At the PBE level, Li3TaS4 (P-43m) shows a formation energy of -1.20 eV/atom.
According to the RPA on the volume (on PBE's orbitals), fluorite-type BaF2 has a volume by the RPA of 19.83 Å³ per atom. Experimentally, it has a volume of 19.86 Å³/atom (diffraction).
At the r2SCAN+rVV10 level, K2CoIO6 (I4/mmm) shows a formation energy of -1.11 eV/atom.
At the PBE level, Ni2CoGa (I4/mmm) shows a volume of 11.6 Å³/atom.